Simulation summary

1. B19 TiAu: rMS-RPBEl (remark: doubtful) cell volume per atom 16.8 A^3/atom; vs experimental value: TiAu (Pm-3m): volume 17.23 Å³/atom (diffraction)
2. monoclinic ordered CsSn0.5Ge0.5ClBr2 (space group #8), 1 + 1 superlattice: MACE-MPA-0 (machine-learned potential) cell volume per atom 38.9 A^3/atom
3. cubic IrSn2 (space group #225): PET-OMAD-S (machine-learned potential) cell volume per atom 21.2 A^3/atom; vs experimental value: volume 21.22 Å³/atom (diffraction)
4. orthorhombic Lu2NiIrAl4 (space group #38), 1 + 1 superlattice: PBEsol cell volume per atom 17.3 A^3/atom
5. orthorhombic AgAu (space group #51), 3 + 3 superlattice: SevenNet-l3i5 (machine-learned potential) cell volume per atom 18.1 A^3/atom
6. rhombohedral ScInO3 (space group #161): HSE06 cell volume per atom 12.2 A^3/atom
7. cubic HfPdNiZn (space group #216): OFR2 cell volume per atom 14.6 A^3/atom
8. Ba4GeP (space group P4/mmm): PET-OMat-S (machine-learned potential) cell volume per atom 41.2 A^3/atom
9. orthorhombic YZrCo2Al (space group #44): r2SCAN cell volume per atom 17.0 A^3/atom
10. rhombohedral CsTmO2 (space group #166): PBEsol+U cell volume per atom 17.6 A^3/atom
11. trigonal ordered ZrSnS2.5SeTe0.5 (space group #156), 2 + 2 superlattice: rev-vdW-DF2 cell volume per atom 24.6 A^3/atom
12. cubic ordered BaMg0.75Cd0.25 (space group #229): HSE06 cell volume per atom 41.3 A^3/atom
13. rhombohedral ordered Sr0.5Ca0.5O (space group #166), 2 + 2 superlattice: HSE06 cell volume per atom 15.5 A^3/atom
14. tetragonal NiPdB (space group #127), 1 + 1 superlattice: r²SCAN+rVV10 cell volume per atom 10.1 A^3/atom
15. Ti2SeS (space group P-6m2), 3 + 3 superlattice: HSE06 cell volume per atom 15.5 A^3/atom
16. Zr8MnNi (space group C2/m), 1 + 1 superlattice: r2SCAN cell volume per atom 20.4 A^3/atom